Ag₂Pt₂Sr₅Sb₄Cl₂ [R3̄m]; r2SCAN+rVV10; cell volume per atom 27 Å³ per atom
AuY₆Te₅ [P3̄m1]; r2SCAN+D4; cell volume per atom 29 Å³ per atom
V₂NbTiO₉I [P4/n]; r2SCAN+rVV10; cell volume per atom 16 Å³ per atom
Ag₇GeS₆ [P2₁3]; DFT-r2SCAN; cell volume per atom 20 Å³ per atom
SnSbTe₃ [P2₁/m]; r2SCAN+rVV10; cell volume per atom 32 Å³ per atom
AlLi₃O₃ [C222₁]; DFT-r2SCAN; cell volume per atom 9 Å³ per atom
UCdO₄ [P2₁/c]; r2SCANh; cell volume per atom 15 Å³ per atom [measured: UCdO4 (Cmmm): volume 14.09 Å³/atom (diffraction)]
Nb₁₃Ba₄RbO₂₂ [P4/nmm]; DFT-r2SCAN; cell volume per atom 14 Å³ per atom
Ti₃RbN₄ [P2₁/c]; DFT-r2SCAN; cell volume per atom 16 Å³ per atom
RbB₅C [P3₁]; r2SCAN+rVV10; cell volume per atom 10 Å³ per atom
La₁₇Se₂₄ [P1]; DFT-r2SCAN; cell volume per atom 28 Å³ per atom
Ga₃InCs₄Se₈ [Cc]; DFT-r2SCAN; cell volume per atom 33 Å³ per atom
LiCa7Fe8Te8O48 [P1]; r2SCAN+U; cell volume per atom 13 Å³ per atom
Hf₇Li₈N₁₂ [C2/m]; DFT-r2SCAN; cell volume per atom 11 Å³ per atom
chalcopyrite SnCdAs₂ [I4̄2d], spin-unpolarized; r2SCAN+rVV10; cell volume per atom 28 Å³ per atom
Mg₃HfO₈B₂ [P2₁/c]; r2SCAN+rVV10; cell volume per atom 10 Å³ per atom
orthorhombic GeS [Pnma]; rev-vdW-DF2; cell volume per atom 21 Å³ per atom [measured: volume 20.48 Å³/atom (diffraction)]
Sc₂S₃ [P2₁/m]; r2SCAN+rVV10; cell volume per atom 21 Å³ per atom
SnZnRb₂O₄ [C222₁]; DFT-r2SCAN; cell volume per atom 18 Å³ per atom
YIr2 [P63/mmc]; DFT-r2SCAN; cell volume per atom 18 Å³ per atom [measured: YIr2 (Fd-3m): volume 17.75 Å³/atom (diffraction)]
GdCu8Cd3Ge4AsTe4Se11 [Pm]; r2SCAN+rVV10; cell volume per atom 24 Å³ per atom
TiZrBCAs [P3̄m1]; DFT-r2SCAN; cell volume per atom 14 Å³ per atom
Au₂Ta₆C₃ [R3̄m]; DFT-r2SCAN; cell volume per atom 14 Å³ per atom
Li2SnGeS4 [Cm]; DFT-r2SCAN; cell volume per atom 22 Å³ per atom
In₂Si₅N₈ [Pmn2₁]; DFT-r2SCAN; cell volume per atom 12 Å³ per atom
In₄CdPt₃Cs [P4̄m2]; r2SCAN+rVV10; cell volume per atom 24 Å³ per atom
Mo₃Cr₂O₁₂ [R3̄]; DFT-r2SCAN; cell volume per atom 17 Å³ per atom
RuOF₂ [C2/c]; DFT-r2SCAN; cell volume per atom 12 Å³ per atom
Sc4N3H3 [C2/m]; DFT-r2SCAN; cell volume per atom 11 Å³ per atom
FeO [C2/m]; DFT-r2SCAN; cell volume per atom 11 Å³ per atom [measured: FeO (R-3m): volume 10.05 Å³/atom (10 K, diffraction)]
AlBa₃O₃NHF [Pnma]; r2SCAN+rVV10; cell volume per atom 16 Å³ per atom
PbBa₂O₄ [Pbam]; DFT-PBEsol; cell volume per atom 18 Å³ per atom [measured: PbBa2O4 (I4/mmm): volume 17.44 Å³/atom (diffraction)]